| Crystal | Symmetry | Case | Theory | Remark | Result | observed |
|---|---|---|---|---|---|---|
| CsCu<sub>2</sub>Cl<sub>3</sub> | Cmcm | +1.5% biaxial strain in the (001) plane | r2SCAN | - | electron effective mass 0.43 m_e | - |
| Si<sub>2</sub>CGe | R3m | - | PBE | doubtful: it includes the strain energy of another functional's geometry | formation energy per atom 0.38 eV per atom | - |
| CaCrCl5 | C2/c | - | PBEsol | doubtful | electron effective mass 1.26 m_e | - |
| WOSe | P-6m2 | -3% uniaxial strain along [0001] | optB88-vdW | - | calculated energy gap 0.00 eV | - |
| Hg<sub>2</sub>ZnTe<sub>3</sub> | I-4m2 | - | Stillinger-Weber (force field) | - | C<sub>44</sub> 17.68 GPa; VRH Poisson's ratio 0.344; longitudinal wave speed c<sub>L</sub> in a polycrystal 3.006 km s⁻¹; transverse sound velocity v<sub>t</sub> of the polycrystalline aggregate 1.465 km s⁻¹; elastic-constant Debye temperature T<sub>D</sub> 154.6 K | - |
| lanthanum lutetium oxide (LaLuO<sub>3</sub>) | P3m1 | -0.8% biaxial strain in the (0001) plane | AM05 | - | calculated energy gap 4.09 eV | unstrained LaLuO3 (perovskite, Pnma): optical gap = 5.6 eV |
| Fe3CoB4 | Pm | - | PBEsol | - | cell volume per atom 7.7 A^3/atom | - |
| Ba<sub>2</sub>ZnSb<sub>2</sub> | Ibam | +1% biaxial strain in the (001) plane | PET-MAD-S 1.6 (machine-learned potential) | - | E<sub>strain</sub> 1.556 meV per atom; mean in-plane stress (negative in compression) 0.678 GPa | - |
| La<sub>3</sub>InN | Pm-3m | on the lattice of Lu3InN | PBE | - | electronic density of states near the Fermi level (within about 0.2 eV) 0.464 states/eV per atom | - |
| Cd4SSeTe2 | Pm | at 2 GPa | MACE-MPA-0 (machine-learned potential) | without LO-TO splitting | maximum zone-center phonon frequency (no LO-TO splitting) 248 cm⁻¹ | - |
| RuCo2NiSi8 | Cm | +2% uniaxial strain along [001] | PBEsol | - | lattice parameter a 12.68 angstrom; b-axis lattice constant 3.751 angstrom; c-axis length 6.794 angstrom; density 5.224 g/cm³; average nearest-neighbor distance ⟨d<sub>NN</sub>⟩ 2.318 angstrom; shortest Ru–X distance (X in the first shell) 2.406 angstrom | - |
| Pt<sub>4</sub>GeSi | C2/m | - | r2SCAN | - | formation energy per atom -0.60 eV per atom | - |
| titanium dioxide (TiO<sub>2</sub>) | P4<sub>2</sub>/nmc | - | SevenNet-0 (machine-learned potential) | - | formation energy per atom -2.97 eV per atom | TiO2 (phase not stated): formation enthalpy = -944.7 kJ/mol, or -3.264 eV/atom (298 K) |
| Cs<sub>4</sub>FeGe<sub>2</sub>O<sub>7</sub> | P-1 | - | r2SCAN | - | maximum spin magnetic moment on a single atom 3.640 μ_B | - |
| Ni<sub>3</sub>Cu<sub>3</sub>Sn<sub>2</sub> | Pm | - | optB88-vdW | doubtful: it includes the strain energy of another functional's geometry | formation energy per atom -0.06 eV per atom | - |
| Ru<sub>4</sub>Ge<sub>3</sub>Si | R3 | - | SevenNet-0+D3(BJ) (machine-learned potential) | - | C<sub>44</sub> 32.69 GPa; VRH Poisson's ratio 0.377; longitudinal wave speed c<sub>L</sub> in a polycrystal 4.577 km s⁻¹; transverse sound velocity v<sub>t</sub> of the polycrystalline aggregate 2.033 km s⁻¹; elastic-constant Debye temperature T<sub>D</sub> 285.6 K | - |
| Mn5Ge3 | P63/mcm | on the lattice of Mn5Si3 | PBEsol | - | magnetization M 1.47 Bohr magnetons per atom | Mn5Ge3 (P63/mcm): net moment = 1.62 μB/atom (on a bulk sample) |
| c-boron arsenide | - | -2.4% biaxial strain in the (001) plane, other dimensions held | GFN1-xTB (tight binding) | - | lowest ω<sub>opt</sub>(Γ) (< 0 if imaginary) 749.2 cm⁻¹ | - |
| Cs<sub>2</sub>AgCrCl<sub>6</sub> | P-3m1 | +2% uniaxial strain along [11-20] | LDA | - | cell volume per atom 25.9 A^3/atom | - |
| Y<sub>2</sub>GeSiO<sub>7</sub> | Cm | - | SevenNet-l3i5 (machine-learned potential) | - | cell volume per atom 14.0 A^3/atom | - |
| CaYGaO<sub>4</sub> | I4mm | - | HSE06@PBE | - | calculated energy gap 5.59 eV | - |
| Fe<sub>3</sub>Co<sub>2</sub>Pt | P-3m1 | on the lattice of Fe3Co2Ni | vdW-DF2 | - | magnetization M 2.02 Bohr magnetons per atom | - |
| half-Heusler ScNiBi | F-43m | - | HSE06 | - | calculated energy gap 0.28 eV | - |
| GaAlP2 | P3m1 | -1% uniaxial strain along [1-100] | GFN1-xTB (tight binding) | - | cell volume per atom 21.8 A^3/atom | - |
| NaY<sub>3</sub>S<sub>3</sub>TeSe | P-6 | - | SevenNet-0 (machine-learned potential) | - | Voigt–Reuss–Hill shear modulus 4.93 GPa; E<sub>Hill</sub> 14.01 GPa; C<sub>11</sub> 41.85 GPa; C<sub>12</sub> 36.62 GPa; C<sub>13</sub> 16.13 GPa; C<sub>33</sub> 48.50 GPa | - |
| InGaAlN<sub>3</sub> | P3m1 | - | PBEsol | without LO-TO splitting | maximum zone-center phonon frequency (no LO-TO splitting) 757 cm⁻¹ | - |
| CsSn<sub>2</sub>PCl<sub>6</sub> | P4/mmm | - | PET-OMAD-S (machine-learned potential) | - | Voigt–Reuss–Hill shear modulus 8.66 GPa; E<sub>Hill</sub> 23.44 GPa; C<sub>11</sub> 62.57 GPa; C<sub>12</sub> 4.94 GPa; C<sub>13</sub> 11.92 GPa; C<sub>33</sub> 55.94 GPa | - |
| InAl<sub>2</sub>N<sub>3</sub> | Cm | +1% biaxial strain in the (010) plane | SevenNet-l3i5 (machine-learned potential) | - | E<sub>strain</sub> 2.483 meV per atom; mean in-plane stress (negative in compression) 3.216 GPa | - |
| Li2AgSbBr6 | Fm-3m | - | PBEsol | - | lowest ω<sub>opt</sub>(Γ) (< 0 if imaginary) -169.5 cm⁻¹ | - |
| V<sub>7</sub>Fe<sub>2</sub>Au<sub>2</sub>Ga | Pmmm | - | PBE | - | cell volume per atom 13.8 A^3/atom | - |
| KCaCO<sub>3</sub>F | P-6m2 | +2% biaxial strain in the (0001) plane | r2SCAN | - | lattice parameter a 5.188 angstrom; c-axis length 4.429 angstrom; density 2.545 g/cm³; average nearest-neighbor distance ⟨d<sub>NN</sub>⟩ 1.771 angstrom; shortest K–X distance (X in the first shell) 2.793 angstrom; distance from K to its farthest first-shell neighbor 2.995 angstrom | unstrained KCaCO3F (P-6m2): a = 5.097, c = 4.455 Å |
| ScSbSeTe<sub>2</sub> | - | freestanding sheet, +2.4% biaxial strain in its plane | optB88-vdW | without LO-TO splitting | maximum zone-center phonon frequency (no LO-TO splitting) 227 cm⁻¹ | - |